Formula & Symmetry & Theory & Remark & B_0 [GPa] & experiment \\
\hline
In₂AgNi₂ & #156 & HSE06 & - & 104 & - \\
LaGaO3 & Imma & SevenNet-0+D3(BJ) (machine-learned potential) & - & 165 & LaGaO3 (Pnma): bulk modulus 172 GPa (isothermal equation of state from diffraction to 2.2 GPa) \\
LaSb₂O₄Cl & #123 & r2SCAN & - & 77 & - \\
Ag₃RhCa₄ & #166 & r2SCAN & - & 47 & - \\
AlGa₄InP₆ & #25 & PET-MAD-S 1.6 (machine-learned potential) & - & 76 & - \\
In₃PAs₂ & #119 & GFN1-xTB (tight binding) & - & 57 & - \\
Ni₂PdRhGe₂ & #99 & MACE-MPA-0 (machine-learned potential) & - & 165 & - \\
Bi₂ZnCdLa₂O₂ & #115 & MACE-MPA-0 (machine-learned potential) & - & 45 & - \\
Nb4PbC2 & R-3m & PET-MAD-S 1.6 (machine-learned potential) & doubtful: the cell is unstable against strain in DFT & 157 & - \\
Ag₂Co₂Ca₃SrN₂ & #69 & PBEsol & - & 79 & - \\
Tl2HCl & P4/mmm & PBEsol & - & 23 & - \\
AlZnPSe & #160 & optPBE-vdW & - & 68 & - \\